* ZrTiO4 (P2/c), (001) surface, 5.2 Å film: DFT-PBE mean distance to the nearest neighbour 1.896 Å, distance between the film's outermost nuclei 3.654 Å, shortest distance between two atoms 1.769 Å
* ZnI2O6 (P21): r2SCAN+D3(BJ) theoretical widest gap near the Fermi level 3.658 eV, theoretical gap between filled and empty levels 3.658 eV; vs measured: optical gap = 3.9 eV (at room temperature, by optical absorption)
* trisilicon tetranitride (Si3N4), film with its surfaces parallel to the (0001) planes, thickness ≈ 7 Å: HSE06@PBE ionization energy 6.7 eV
* lithium iron arsenide (LiFeAs) (P4/nmm), substitutional Ge impurity at the As site (GeAs), 1-in-8 replacement: DFT-PBEsol (remark: doubtful: the cells may be in different spin or electronic states, so their differences needn't come from the stated change) net spin moment of the cell 3.408 μB
* Zr3HfGe2Si6 (C2): PET-OMat-S (machine-learned potential) bulk modulus 119 GPa
* MoZrS3Te (P3m1), neutral S interstitial (S_i), calculated in a cell of 24 atoms: DFT (LDA) (remark: doubtful: the average over energy may be far from the value at the Fermi level itself, and can even change the other way) density of states within about 0.4 eV of the Fermi level 0.417 states/eV per atom
* body-centered cubic molybdenum (001), 7.9 Å thick film: DFT (LDA) (remark: doubtful: it includes the strain energy of another functional's geometry) surface energy 3.8 J/m2; vs measured: Mo (bcc, Im-3m): mean surface energy = 2.2 J/m²
* Ag5Li2 (100) (C2/m), 9.7 Å thick film: PET-OMAD-S (machine-learned potential) surface energy 1.0 J/m2
* Al2InScO6 (R3): WC formation energy -2.8 eV/atom
* Ge2PBr (Pmn21), sheet, 1 layer: DFT-PBE (remark: doubtful: it includes the strain energy of another functional's geometry) formation energy -0.2 eV/atom
* Hf4C3N (Pm-3m), neutral Hf vacancy (VHf) (next to 4 C and 2 N), 32-atom supercell, elemental reference states: DFT-PBE (remark: doubtful: it includes the strain energy of another functional's geometry) formation energy 6.8 eV
* AlGaO3 (R3c): HSE06@PBE theoretical band gap 5.3 eV; vs measured: AlGaO3 (alloy, R-3c): band gap = 6.45 eV (film, XPS energy-loss onset)
* MnP-type platinum monogermanide (010) (Pnma), 9.2 Å thick film: DFT-PBE work function 4.8 eV
* indium(II) sulfide (InS) (P63/mmc), two-dimensional crystal, layer count 3: PBE+D3(BJ)+SOC theoretical smallest direct gap 1.179 eV; vs measured: bulk InS (β, orthorhombic): smallest direct gap = 2.58 eV
* Mg2VBr6 (P-31m), Mn substituting for Mg, 1 in 6: DFT-PBEsol lattice constant a 6.542 Å, lattice constant c 5.930 Å, mean distance from the doped site to its 6 nearest neighbours 2.635 Å, change in volume per atom -0.156 %
* C14 VBe2: DFT-PBEsol formation energy -0.2 eV/atom
* anti-CdI2-type dititanium monoxide (10-10), 5.2 Å thick film: DFT-PBE theoretical band gap 0.0 eV
* tetragonal rutile vanadium(IV) oxide: PET-OMat-S (machine-learned potential) (remark: doubtful: it relaxed to a cell whose proportions differ from the given one's by over 8%) volume 10 Å³/atom; vs measured: volume = 9.77 Å³/atom (diffraction)
* thorium(IV) silicate (ThSiO4) (I41/amd), (110) facet, 12.6 Å thick film: DFT-HSE06 theoretical smallest direct gap 5.880 eV
* Al2GaInO6 (R3), substitutional Si impurity at the In site (SiIn), 1-in-4 replacement: MACE-MPA-0 (machine-learned potential) substitution energy -1.4 eV
* TaSiC2 (P3m1): DFT-PBEsol lattice constant a 3.212 Å, lattice constant c 10.87 Å, density 7.967 g/cm³, mean distance to the nearest neighbour 1.958 Å, shortest distance between two atoms 1.877 Å
* GaAlSb2 (Cm), (010) surface, 5.5 Å film: WC (remark: doubtful: it includes the strain energy of another functional's geometry) surface energy 0.3 J/m2
* Mo3ReS8 (Pmm2), neutral Mo vacancy (site 3 of 3), 24-atom cell: TPSS density of states within about 0.4 eV of the Fermi level 0.609 states/eV per atom
* Ga3Sb2P (Imm2), (010) surface, 18.7 Å film: DFT-PBEsol theoretical band gap 0.2 eV